Computed values

PET-OMat-S (machine-learned potential) gives YAuGe(11-20) surface in P6_3mc, No. 186 (8.9 Å film) an E_surf of 1.2 J m-2. DFT (PBE) predicts that B2 KCl(110) surface (10.8 Å film) has an electron affinity of 1.4 eV. In the lab, KCl (Fm-3m) shows an electron affinity of 0.413 eV. rev-vdW-DF2 predicts that a Cd_Al center in RuCuAl4 in I422, No. 97 (6.25% Cd) has a mean density of states in a window of roughly ±0.4 eV centred on EF of 0.483 states/eV per atom. DFT (PBE) predicts that a 2D sheet of Pb2Sn2I3Br5 (remark: doubtful: the cells may differ in a second way, such as a distortion that only some of them made, so their differences needn't come from the stated change) has a calculated energy gap of 2.2 eV. DFT (PBE) gives CsTlAgTiF6 in F-43m, No. 216 (remark: doubtful: the cell and its end members may not have kept one structure) an E_mix (ref. Tl2AgTiF6 and Cs2AgTiF6, both Fm-3m) of 6.361 meV atom⁻¹. DFT (PBE) predicts that β-Ga2O3(001) surface (22.9 Å film) has an ionisation energy of 6.8 eV. r2SCAN meta-GGA predicts that MgCdCaO3 in C2/m, No. 12 has a Ca–neighbour distance averaged over the 4 closest atoms of 2.258 angstrom. HSE06@PBE gives a neutral Ga_Al center in Ga2AlN3 in Imm2, No. 44 (30-atom cell) a calculated maximum gap around the Fermi energy of 3.676 eV and a calculated E_gap (HOMO-LUMO) of 3.676 eV. As measured, Ga2AlN3 (alloy, P63mc) has a band gap of 4.09 eV (film, photoluminescence peak). DFT (PBE) gives the (100) surface of LaIrSi3 in I4mm (4.3 Å film) (remark: doubtful: it includes the strain energy of another functional's geometry) an E_surf of 1.3 J m-2. DFT (PBE) predicts that the (110) surface of B2 CoFe in Pm-3m (4.0 Å film) has a total magnetic moment per atom of 2.3 μB per atom. DFT (PBEsol) gives a (001)-cut slab of VB (about 9 Å thick, with Ta for the outermost V) a mean density of states in a window of roughly ±0.2 eV centred on EF of 0.363 states/eV per atom. DFT (PBE) gives a N_O center (site 4 of 8) in Al2TaNbO8 in P1, No. 1 (1 in 24) a total magnetic moment per cell of 1 μB.